Simulation summary

Crystal  Symmetry  System  Functional  Remark  Result  expt.
Ge2Si3C3Sn2  #156  -  rev-vdW-DF2  -  formation energy 0.33 eV per atom  -
Al4ZrC4  P-3m1  -  DFT (PBEsol)  -  density of states within about 0.4 eV of the Fermi level 0.119 states/eV per atom  -
Bi2Te2S  -  atomically thin sheet, +1% biaxial strain in its plane  GLLB-SC  -  electron effective mass 0.11 electron masses  -
Mn-Au compound Mn2Au  #63  -  DFT (PBEsol)  -  formation energy 0.18 eV per atom  -
PbBrI  #160  -  HSE06@PBE  -  calculated smallest direct gap 3.090 eV  -
Sc5N4P  #166  -  DFT (PBE)  -  lattice constant a 3.243 Å; lattice constant c 41.80 Å; density 4.081 g/cm³; mean distance to the nearest neighbour 2.273 Å; shortest distance from P to its first shell of neighbours 2.647 Å; longest distance from P to its first shell of neighbours 2.647 Å  -
HfZr3Se8  Pmmm  -  MACE-MPA-0 (machine-learned potential)  doubtful: it relaxed to a cell whose proportions differ from the given one's by over 8%  formation energy -1.05 eV per atom  -
Ga4TeSe2S  P3m1  -  PBE+D3  -  calculated band gap 0.38 eV  -
Sc2O3 (scandium oxide)  #167  -  DFT (PBE)  doubtful: it includes the strain energy of another functional's geometry  formation energy -3.61 eV per atom  Sc2O3 (Ia-3): formation enthalpy -1908 kJ/mol (298 K, Kubaschewski thermochemical tables)
Hf3Zr3Al6C10 (hafnium zirconium aluminum carbide)  #156  +3% biaxial strain in the (11-20) plane  DFT (PBE)  -  volume 12.7 Å³ per atom  -
MoReS3Se  #156  -3% biaxial strain in the (0001) plane  optB88-vdW  -  density of states within about 0.2 eV of the Fermi level 0.253 states/eV per atom  -
YScInN3 (yttrium scandium indium nitride)  #156  -  vdW-DF2  -  elastic constant C33 288.3 GPa; elastic constant C44 55.77 GPa; Poisson's ratio (Hill average) 0.283; longitudinal speed of sound in a polycrystal 6.438 km/s; transverse speed of sound in a polycrystal 3.542 km/s; elastic Debye temperature 487.6 K  -
SiC2 (silicon dicarbide)  #164  +1% biaxial strain in the (0001) plane, other dimensions held  PBEsol0  -  calculated smallest direct gap 3.840 eV  -
GeSnO3  #38  -  MACE-MPA-0 (machine-learned potential)  -  formation energy -1.39 eV per atom  -
scheelite-type yttrium chromate(V)  -  +2% biaxial strain in the (001) plane  PW91  -  density of states within about 0.4 eV of the Fermi level 0.354 states/eV per atom; spin polarisation near the Fermi level 94.30 %; largest spin moment on one atom 0.915 μB  -
Ti2TaMoSi4  Pmm2  +1.5% biaxial strain in the (001) plane  WC  -  density of states within about 0.2 eV of the Fermi level 0.499 states/eV per atom  -